{"formula": "PbCl2 (lead(II) chloride)", "case": "sheet", "xc": "MACE-MPA-0 (machine-learned potential)", "mean in-plane Young's modulus of the sheet [N/m]": 13.68}
{"formula": "Al1 As2 Ga2 N1", "sg": "No. 6", "xc": "PBE", "bulk modulus [GPa]": 80}
{"formula": "gamma-Nb4N3", "sg": "No. 139", "case": "(110) plane strained biaxially by -1.5%", "xc": "PBE", "density of states within about 0.2 eV of the Fermi level [states/eV per atom]": 0.401, "energy relative to the unstrained cell [meV/atom]": 9.342, "mean in-plane stress, positive in tension [GPa]": -8.197}
{"formula": "Mo1 N2 Zr1", "sg": "No. 187", "case": "at the lattice parameters of HfZrN2", "xc": "PET-OMAD-S (machine-learned potential)", "lowest optical phonon at the zone centre (negative if imaginary) [cm⁻¹]": 80.15}
{"formula": "Al16 Co7 Zr6", "sg": "No. 225", "case": "uniaxial strain ∥ [001]: +0.5%", "xc": "EAM (force field)", "volume [Å³/atom]": 16.3}
{"formula": "tetragonal CaTiO3", "sg": "I4/mcm", "case": "+2.25% uniaxial strain along [100], other dimensions held", "xc": "PBE", "energy relative to the unstrained cell [meV/atom]": 4.698, "uniaxial stress, positive in tension [GPa]": 5.878}
{"formula": "SrGa2 (strontium digallide)", "sg": "No. 191", "case": "uniaxial strain ∥ [1-100]: -1.5%", "xc": "r2SCAN", "volume [Å³/atom]": 25.4}
{"formula": "tetragonal WSi2", "sg": "I4/mmm", "case": "+2% biaxial strain in the (001) plane", "measured": "unstrained WSi2 (I4/mmm): volume = 13.48 Å³/atom (diffraction)", "xc": "MACE-MPA-0 (machine-learned potential)", "volume [Å³/atom]": 13.9}
{"formula": "Ir11Ni", "sg": "P-6m2", "xc": "PBE", "lattice constant a [Å]": 2.736, "lattice constant c [Å]": 26.47, "density [g/cm³]": 21.02, "mean distance to the nearest neighbour [Å]": 2.698, "shortest distance from Ir to its first shell of neighbours [Å]": 2.596, "longest distance from Ir to its first shell of neighbours [Å]": 2.744}
{"formula": "Mn2 O1 Se1", "sg": "No. 166", "xc": "PET-OMat-S (machine-learned potential)", "lowest optical phonon at the zone centre (negative if imaginary) [cm⁻¹]": 87.79}
{"formula": "Hf1 O8 Si1 Zr2", "sg": "No. 12", "case": "uniaxial strain ∥ [100]: -1%", "xc": "MS2", "remark": "doubtful", "electron effective mass [m_e]": 0.70}
{"formula": "ordered PdGe0.125Si0.875", "sg": "No. 8", "xc": "PBEsol", "volume [Å³/atom]": 14.7}
{"formula": "CuAu-ordered AlInAs2", "sg": "P-4m2", "case": "-1.2% biaxial strain in the (001) plane", "xc": "PBE", "hole mass (harmonic mean over directions) [m_e]": 0.126, "energy relative to the unstrained cell [meV/atom]": 2.131, "mean in-plane stress, positive in tension [GPa]": -1.070}
{"formula": "C3 Mo2 W1", "sg": "No. 187", "xc": "PBEsol", "elastic constant C33 [GPa]": 924.0, "elastic constant C44 [GPa]": 289.9, "Poisson's ratio (Hill average)": 0.218, "longitudinal speed of sound in a polycrystal [km/s]": 8.149, "transverse speed of sound in a polycrystal [km/s]": 4.896, "elastic Debye temperature [K]": 743.4}
{"formula": "As2 B5 N1 P2", "sg": "No. 160", "xc": "PET-OMAD-S (machine-learned potential)", "lowest optical phonon at the zone centre (negative if imaginary) [cm⁻¹]": 95.21}
{"formula": "hcp niobium", "sg": "No. 194", "xc": "SevenNet-l3i5 (machine-learned potential)", "remark": "without LO-TO splitting", "highest zone-center phonon [cm-1]": 190}
{"formula": "ordered InP0.5As0.5", "sg": "No. 115", "xc": "GFN1-xTB (tight binding)", "bulk modulus [GPa]": 60}
{"formula": "Sc6AlInN8", "sg": "P2/m", "case": "-0.5% uniaxial strain along [010]", "xc": "PBE", "lattice constant a [Å]": 5.535, "lattice constant b [Å]": 3.174, "lattice constant c [Å]": 10.48, "density [g/cm³]": 4.798, "mean distance to the nearest neighbour [Å]": 2.216, "shortest distance from In to its first shell of neighbours [Å]": 2.279}
{"formula": "Li1 Si4 Sn2", "sg": "No. 38", "xc": "rev-vdW-DF2", "density [g/cm³]": 4.040, "mean distance to the nearest neighbour [Å]": 2.498, "lattice constant a [Å]": 2.887, "lattice constant b [Å]": 6.602, "lattice constant c [Å]": 15.38, "mean distance from the Si site to its 2 nearest neighbours [Å]": 2.352}
{"formula": "51R-silicon carbide", "sg": "No. 160", "case": "+1.5% biaxial strain in (0001), no Poisson relaxation", "xc": "EDIP (force field)", "energy relative to the unstrained cell [meV/atom]": 8.165, "mean in-plane stress, positive in tension [GPa]": 8.251}
{"formula": "Cu3 Na1 Ru2 S6", "sg": "No. 12", "case": "[100]–[010] shear strain: +2.25%", "xc": "PBE", "mean distance to the nearest neighbour [Å]": 2.237, "shortest distance from Na to its first shell of neighbours [Å]": 2.801, "longest distance from Na to its first shell of neighbours [Å]": 2.895}
{"formula": "Ga1 Ta1", "sg": "No. 65", "case": "uniaxial strain ∥ [010]: -1.5%", "xc": "PBE", "lowest optical phonon at the zone centre (negative if imaginary) [cm⁻¹]": 56.25}
{"formula": "Mg2 Zn1", "sg": "No. 189", "xc": "PBE", "density [g/cm³]": 3.215, "mean distance to the nearest neighbour [Å]": 2.961, "lattice constant a [Å]": 5.345, "lattice constant c [Å]": 4.760, "shortest distance from Zn to another atom [Å]": 2.947}
{"formula": "ZnGeTe2", "sg": "P4/mmm", "xc": "PBEsol", "density of states within about 0.2 eV of the Fermi level [states/eV per atom]": 0.248, "mean Fermi velocity [10⁵ m/s]": 6.331}